| Crystal | Symmetry | System | Theory | Remark | Result | observed |
|---|---|---|---|---|---|---|
| CdZnAlIn3O8 | R3m | - | SevenNet-l3i5 (machine-learned potential) | doubtful: the cell is unstable against strain in DFT | elastic constant C11 190.6 GPa; elastic constant C12 151.3 GPa; elastic constant C13 102.4 GPa; elastic constant C33 185.8 GPa; elastic constant C44 2.77 GPa | - |
| CuAl3As2Se2 | P-4m2 | - | HLE17 | - | mean electron effective mass 0.17 m_e | - |
| BiF$_6$NO$_2$ | Cmmm, No. 65 | 6 GPa | SevenNet-l3i5+D3(BJ) (machine-learned potential) | - | lowest optical phonon at the zone centre (negative if imaginary) -55.14 cm⁻¹ | - |
| InO | I4/mmm | +1% biaxial strain in the (001) plane | r2SCAN | - | lattice constant a 3.962 Å; lattice constant c 9.449 Å; density 5.858 g/cm³; mean distance to the nearest neighbour 2.208 Å; shortest distance from O to its first shell of neighbours 2.208 Å; longest distance from O to its first shell of neighbours 2.208 Å | - |
| ZrSiO4 | I41/amd | +3% biaxial strain in the (110) plane | r2SCAN+D3(BJ) | without LO-TO splitting | highest zone-center phonon frequency 975 cm-1 | unstrained ZrSiO4 (zircon, tetragonal, I41/amd): highest zone-centre phonon = 1008 cm⁻¹ (Raman spectroscopy) |
| Ba$_2$Cu$_3$S$_5$ | Cmmm, No. 65 | biaxially strained by +3% in the (001) plane | r2SCAN | - | density of states within about 0.2 eV of the Fermi level 0.365 states/eV per atom; energy relative to the unstrained cell 20.19 meV/atom; mean in-plane stress, positive in tension 4.195 GPa | - |
| HfHg$_2$Zr$_3$ | P4mm, No. 99 | same cell size and shape as HfZr$_3$Pt$_2$ | MS-B86bl | - | density of states within about 0.2 eV of the Fermi level 0.888 states/eV per atom | - |
| LaLu3S4F4 | Imm2 | - | HSE06 | - | theoretical smallest direct gap 3.260 eV | - |
| LaNiGa | P-6m2 | - | PBEsol | - | formation energy -0.51 eV/atom | - |
| calcium metavanadate | C2/m, No. 12 | - | PBEsol | - | volume 14.9 Å³/atom | - |
| ordered Sr0.5Ca0.5YAu2Zn2 | C2/m | (001) biaxial strain, ε = +2.4% | SOGGA | - | volume 21.9 Å³/atom | - |
| As$_3$Ga$_4$P | I$\bar{4}$2m, No. 121 | same cell size and shape as Al$_4$PAs$_3$ | r2SCAN | - | theoretical smallest direct gap 1.219 eV | As3Ga4P (alloy, F-43m): band gap = 1.72 eV (film, photoluminescence) |
| MgHf2In | Fm-3m | - | LDA | - | volume 20.0 Å³/atom | - |
| Pb$_2$SSe$_2$Zn | P$\bar{3}$m1, No. 164 | same cell size and shape as Pb$_2$SnSSe$_2$ | PET-OMat-S (machine-learned potential) | - | lowest optical phonon at the zone centre (negative if imaginary) -81.68 cm⁻¹ | - |
| Al$_8$P$_5$Sb$_3$ | Pm, No. 6 | - | PET-OMAD-S (machine-learned potential) | - | elastic Debye temperature 366.2 K | - |
| MgHfCu2Ga2 | P-3m1 | - | PET-OMAD-S (machine-learned potential) | - | formation energy -0.33 eV/atom | - |